Calculated properties

crystal  space group  system  functional  remark  result  measured
YPt3B  R-3m  -  DFT (PBEsol)  without LO-TO splitting  highest optical phonon frequency at Γ 496 cm⁻¹  -
TaSi3C2Ge2  Cm  -  GFN1-xTB (tight binding)  -  cell volume per atom 14 Å^3/atom  -
bismuth scandate (BiScO3)  Pnma  +3% uniaxial deformation along [100]  DFT (PBEsol)  -  lattice parameter along the a axis 6.017 Å; lattice constant b 7.930 Å; c lattice constant 5.484 Å; density 7.663 g cm⁻³; mean nearest-neighbour (NN) spacing 2.140 Å; d_min(Sc–first shell) 2.097 Å  -
TiW  Pm-3m  +2.4% uniaxial strain along [111]  DFT (PBE)  -  cell volume per atom 16 Å^3/atom  -
MnB2  P6/mmm  -  DFT-LDA  -  DOS within ~0.4 eV of EF 0.337 states/eV per atom; maximum local spin moment 1.970 Bohr magnetons  ordered moment = 2.6 μB (powder, for Mn, neutron diffraction)
BaSnTi2O6  Pmm2  -  DFT (PBEsol)  -  Debye temperature from elastic wave velocities 407.5 K  -
Ba2PbTi3O9  P4/mmm  -  DFT (PBE)  -  electron band mass 0.61 m_0  -
tin carbide (SnC)  P63mc  -  DFT (PBE)  -  cell volume per atom 16 Å^3/atom  -